compound	space group	case	theory	remark	volume [Å³ per atom]	expt.
rock-salt SnSe	Fm-3m	+1.2% uniaxial strain along [110]	BEEF-vdW	-	29	unstrained SnSe (Fm-3m): volume 27.27 Å³/atom (diffraction)
Cs2KRbCa4Sb4	I4mm	-	DFT (PBEsol)	-	40	-
hexagonal Al2C	#194	-	PBEsol+D3(BJ)	-	13	-
W2NiAl3	R-3m	-4.5% uniaxial strain along [0001]	EAM (force field)	doubtful: it relaxed to a cell whose proportions differ from the given one's by over 8%	15	-
Mg2Mo3O8	P63mc	-	HISS	doubtful: the cells may differ in a second way, such as a distortion that only some of them made, so their differences needn't come from the stated change	11	volume 10.93 Å³/atom (293 K, diffraction)
zinc-blende GaAs	#216	uniaxial [111] strain of +1.2%	DFT (r2SCAN)	-	23	unstrained GaAs (F-43m): volume 22.59 Å³/atom (diffraction)
trigonal W2CrSi2C5	#156	-	hybrid DFT (HSE06)	-	12	-
orthorhombic W3Cr	#65	-	HISS	-	15	-
monoclinic CsAgO2	#15	-	TM	-	24	-
Be3Zn3S2Se4	Cm	-	DFT (r2SCAN)	-	19	-
orthorhombic K2PtTe2	#36	-	DFT (PBEsol)	-	33	-
rhombohedral ordered Ga0.5Al0.5As0.5Sb0.5	#160	biaxially strained by -2% in the (0001) plane	DFT (r2SCAN)	-	25	-
fluorite-type SrCl2	-	biaxially strained by -1.2% in the (111) plane	PET-OMat-S+D3(BJ) (machine-learned potential)	-	28	unstrained SrCl2 (Fm-3m): volume 28.30 Å³/atom (diffraction)
tetragonal AgCuHgSnS4	#82	-	DFT (r2SCAN)	-	23	-
tetragonal CaHfN2	#141	-	DFT (r2SCAN)	-	13	-
triclinic AgBi3S6	#2	-	hybrid DFT (HSE06)	-	25	-